{"compound": "MnCoNi6", "space_group": "P4/mmm, #123", "method": "DFT-PBEsol", "lattice parameter a [Å]": 3.487, "unit-cell edge length c [Å]": 7.004, "density [g/cm^3]": 9.088, "mean nearest-neighbour distance [Å]": 2.448, "shortest Co–neighbor distance in the first coordination shell [Å]": 2.443, "first-shell Co bond distance (max.) [Å]": 2.466}
{"compound": "Ca3MnRhO6", "space_group": "C2/c", "method": "PBE+U", "lattice parameter a [Å]": 9.144, "lattice constant b [Å]": 9.227, "unit-cell edge length c [Å]": 6.433, "β (conventional cell) [degrees]": 91.50}
{"compound": "HfTiV2O8", "space_group": "Cm", "system": "+1.2% biaxial strain in the (010) plane", "method": "DFT-PBEsol", "lattice parameter a [Å]": 10.67, "lattice constant b [Å]": 3.824, "unit-cell edge length c [Å]": 7.566, "density [g/cm^3]": 5.276, "mean nearest-neighbour distance [Å]": 1.863, "shortest Hf–neighbor distance in the first coordination shell [Å]": 1.990}
{"compound": "HfTi7Si8", "space_group": "Pm, #6", "system": "-1% axial strain in the [010] direction", "method": "DFT-r2SCAN", "lattice parameter a [Å]": 8.271, "lattice constant b [Å]": 3.615, "unit-cell edge length c [Å]": 8.306, "density [g/cm^3]": 5.116, "mean nearest-neighbour distance [Å]": 2.480, "shortest Hf–neighbor distance in the first coordination shell [Å]": 2.623}
{"compound": "TaW4", "space_group": "C2/m, #12", "method": "DFT-PBEsol", "lattice parameter a [Å]": 13.08, "lattice constant b [Å]": 4.485, "unit-cell edge length c [Å]": 2.754, "density [g/cm^3]": 19.01, "mean nearest-neighbour distance [Å]": 2.727, "β (conventional cell) [degrees]": 98.03}
{"compound": "Nb6AlSb", "space_group": "Pm-3, #200", "method": "DFT-PBEsol", "lattice parameter a [Å]": 5.191, "density [g/cm^3]": 8.381, "mean nearest-neighbour distance [Å]": 2.635}
{"compound": "Ba2Mn2OSe2F2", "space_group": "I4/mmm, #139", "system": "without spin polarization", "method": "DFT-PBEsol", "lattice parameter a [Å]": 3.982, "density [g/cm^3]": 6.509, "mean nearest-neighbour distance [Å]": 2.371, "measured": "Ba2Mn2OSe2F2 (I4/mmm): a = 4.276, c = 19.592 Å (powder, 295 K, X-ray Rietveld refinement)"}
{"compound": "GeSiO4", "space_group": "C2221, #20", "system": "+2% axial strain in the [001] direction", "method": "DFT-PBEsol", "lattice parameter a [Å]": 7.032, "lattice constant b [Å]": 7.037, "unit-cell edge length c [Å]": 7.137, "density [g/cm^3]": 3.098, "mean nearest-neighbour distance [Å]": 1.661, "shortest Ge–neighbor distance in the first coordination shell [Å]": 1.759}
{"compound": "Sc2GaAlO6", "space_group": "P-6m2, #187", "system": "-1% equibiaxial strain in (0001)", "method": "DFT (LDA)", "lattice parameter a [Å]": 3.197, "unit-cell edge length c [Å]": 11.62, "density [g/cm^3]": 4.560, "mean nearest-neighbour distance [Å]": 1.920, "shortest Al–neighbor distance in the first coordination shell [Å]": 1.846, "first-shell Al bond distance (max.) [Å]": 1.852}
{"compound": "Na3CoO3", "space_group": "I-43m, #217", "method": "DFT-PBE", "lattice parameter a [Å]": 9.607, "density [g/cm^3]": 2.635, "mean nearest-neighbour distance [Å]": 2.034, "shortest Co–neighbor distance in the first coordination shell [Å]": 1.786, "first-shell Co bond distance (max.) [Å]": 1.786}
{"compound": "Li4V3GaO8", "space_group": "C2/m, #12", "method": "PBE+U", "lattice parameter a [Å]": 10.38, "lattice constant b [Å]": 5.952, "unit-cell edge length c [Å]": 5.176, "β (conventional cell) [degrees]": 109.8}
{"compound": "TeTiO4", "space_group": "Cmmm", "method": "DFT-PBEsol", "lattice parameter a [Å]": 6.797, "lattice constant b [Å]": 6.810, "unit-cell edge length c [Å]": 3.151, "density [g/cm^3]": 5.453, "mean nearest-neighbour distance [Å]": 2.001}
{"compound": "IrNi7Ge2Si6", "space_group": "Pm, #6", "method": "DFT-PBE", "lattice parameter a [Å]": 5.278, "lattice constant b [Å]": 3.396, "unit-cell edge length c [Å]": 11.53, "density [g/cm^3]": 7.367, "mean nearest-neighbour distance [Å]": 2.319, "β (conventional cell) [degrees]": 90.23}
{"compound": "B3N2P", "space_group": "Imm2, #44", "system": "+0.8% axial strain in the [100] direction", "method": "DFT-r2SCAN", "lattice parameter a [Å]": 2.810, "lattice constant b [Å]": 8.420, "unit-cell edge length c [Å]": 3.942, "density [g/cm^3]": 3.255, "mean nearest-neighbour distance [Å]": 1.642, "shortest N–neighbor distance in the first coordination shell [Å]": 1.593}
{"compound": "orthorhombic Ni2Si", "method": "DFT-PBEsol", "lattice parameter a [Å]": 4.915, "lattice constant b [Å]": 3.700, "unit-cell edge length c [Å]": 7.008, "density [g/cm^3]": 7.582, "mean nearest-neighbour distance [Å]": 2.301, "shortest Ni–neighbor distance in the first coordination shell [Å]": 2.291, "measured": "a = 5.009 Å (powder, X-ray diffraction, on the paper's own axes), density = 7.405 g/cm³ (X-ray)"}
{"compound": "monoclinic InSe", "space_group": "C2/m, #12", "system": "+2.25% equibiaxial strain in (010)", "method": "PBE+D3(BJ)", "lattice parameter a [Å]": 12.16, "lattice constant b [Å]": 4.083, "unit-cell edge length c [Å]": 4.604, "density [g/cm^3]": 6.023, "mean nearest-neighbour distance [Å]": 2.722, "shortest In–neighbor distance in the first coordination shell [Å]": 2.722, "measured": "unstrained InSe (phase not stated): density = 5.55 g/cm³"}